Calculated properties

1. In1 O6 Pb2 V1 (Pmm2, #25): HSE computed band gap 2.31 eV
2. Ag1 H4 Na3 O4 (Cm, #8): r2SCAN+rVV10 computed band gap 1.53 eV
3. NbMoN2 (Imm2), +1.5% biaxial strain in the (001) plane: r²SCAN density of states within about 0.2 eV of the Fermi level 0.363 states/eV per atom, energy relative to the unstrained cell 10.87 meV/atom, mean in-plane stress, positive in tension 10.90 GPa
4. Ti7NiSi8 (Pm), -1.5% biaxial strain in the (001) plane: GGA-PBEsol volume 14.0 Å³/atom
5. Ba1 Ca1 O6 Ti2 (P4/mmm, #123), ε_biax = +1% in the (001) plane: PET-MAD-S 1.6+D3(BJ) (machine-learned potential) (remark: without LO-TO splitting) highest zone-center phonon 787 cm-1
6. Ba2LaAg5S6 (C2/m): CHGNet 0.3.0 (machine-learned potential) volume 24.6 Å³/atom [experimental value: volume 23.47 Å³/atom (diffraction)]
7. GaAlO3 (Pm-3m): PBE+rVV10L density of states within about 0.2 eV of the Fermi level 0.455 states/eV per atom
8. S1 Se1 Ti1 (P-3m1, #164): DFT-LDA density of states at the Fermi level 0.336 states/eV per atom